First-principles data

Ge$_{7}$Si$_{3}$Sn$_{2}$ [P3m1] by HSE → calculated band gap E$_{g}$ 0.00 eV
BrI$_{2}$PbTl [P2$_{1}$/m] by GGA-PBEsol → d$_{min}$(Pb–any atom) 2.909 Å
GaInO$_{6}$Y$_{2}$ [R3], under 4 GPa by WC (remark: doubtful) → directionally averaged hole effective mass (harmonic mean) 2.610 mₑ
K2PdF4 [I4/mmm], -3% biaxial strain in the (001) plane by PET-OMat-S (machine-learned potential) → average volume per atom 17.1 Å³ per atom
FeNi [Pm$\bar{3}$m] by WC (remark: doubtful: it includes the strain energy of another functional's geometry) → E$_{f}$ 0.11 eV atom⁻¹
zinc-blende AlAs [F-43m], -0.5% biaxial strain in the (001) plane by GGA-PBE (remark: doubtful) → conduction-band effective mass 0.32 mₑ [measured: unstrained AlAs (zincblende, F-43m): electron mass 0.35 m_e (X minimum)]
NiSiV [F$\bar{4}$3m] by GGA-PBEsol → polycrystalline longitudinal elastic wave velocity v$_{l}$ 7.112 km s⁻¹, aggregate shear-wave velocity V$_{S}$ 3.728 km s⁻¹, Debye temperature Θ$_{D}$ from the average sound velocity 524.3 K
wurtzite CdSe by GGA-PBEsol → average volume per atom 28.3 Å³ per atom [measured: volume 28.05 Å³/atom (diffraction)]
NbTi3O8 [Pmm2], +2.4% biaxial strain in the (010) plane, other dimensions held by MACE-MPA-0 (machine-learned potential) → total energy per atom referenced to zero strain 13.86 meV/atom, mean in-plane stress (negative in compression) 4.788 GPa
GaInNSb [Pmm2] by GGA-PBEsol → average volume per atom 20.7 Å³ per atom
As$_{2}$BeCe$_{2}$Te [P$\bar{6}$m2], under 3 GPa by GGA-PBEsol → calculated band gap E$_{g}$ 0.00 eV
S$_{2}$Sn, free-standing 2D crystal by GGA-PBE → in-plane ⟨Y$_{2D}$⟩ 66.09 N/m
Pb2SnS2Se [Imm2], +3% biaxial strain in the (001) plane, other dimensions held by MACE-MPA-0 (machine-learned potential) → total energy per atom referenced to zero strain 14.69 meV/atom, mean in-plane stress (negative in compression) 2.652 GPa
trigonal Te, -1% (0001) biaxial strain by HSE → calculated smallest direct gap 0.524 eV [measured: unstrained Te (P3121): band gap 0.33 eV (0 K)]
B$_{2}$CoMn [Pmn2$_{1}$], +2.4% uniaxial deformation along [001] by WC → density of states within about 0.2 eV of the Fermi energy 0.487 states/eV per atom, spin polarization around the Fermi energy -51.22 %, highest spin magnetic moment among all atomic sites 1.776 Bohr magnetons
AlTi [R$\bar{3}$m] by AM05 → average volume per atom 16.3 Å³ per atom
ordered CsCl$_{0.25}$Br$_{0.75}$ [Cmmm], -1% (001) biaxial strain by GGA-PBE → cell parameter a 8.600 Å, length of lattice vector b 17.19 Å, cell length c 4.357 Å, ρ 4.159 g/cc, average nearest-neighbor distance 3.712 Å, shortest bond length from Cl to its first coordination sphere 3.693 Å
NaNbS$_{2}$ [P6$_{3}$/mmc], -1.5% (11$\bar{2}$0) biaxial strain by GGA-PBEsol → (11$\bar{2}$0) out-of-plane strain 0.869 %
Ag$_{3}$Cl$_{4}$Li [C2/m] by GGA-PBEsol (remark: doubtful) → directionally averaged hole effective mass (harmonic mean) 0.952 mₑ
4H-CSi [P6$_{3}$mc], +1.5% (0001) biaxial strain by WC → calculated band gap E$_{g}$ 2.10 eV [measured: unstrained CSi (4H, P63mc): band gap 3.23 eV (approximate)]
Sr2TiMoO6 [P4/mmm] by CHGNet 0.3.0 (machine-learned potential) (remark: without LO-TO splitting) → highest-frequency Γ mode without LO–TO splitting 611 cm^-1
GeVZn$_{2}$ [P4/mmm] by GGA-PBE → density of states within about 0.2 eV of the Fermi energy 0.885 states/eV per atom, mean carrier speed at the Fermi energy 2.851 10⁵ m/s, spin polarization around the Fermi energy 58.16 %, highest spin magnetic moment among all atomic sites 0.864 Bohr magnetons
CdClCsI$_{2}$ [Pmmm] by GGA-PBE (remark: doubtful) → directionally averaged hole effective mass (harmonic mean) 0.624 mₑ
MgZnF4 [Cmmm], +1.6% uniaxial strain along [010], other dimensions held by DFT-LDA → calculated band gap E$_{g}$ 4.79 eV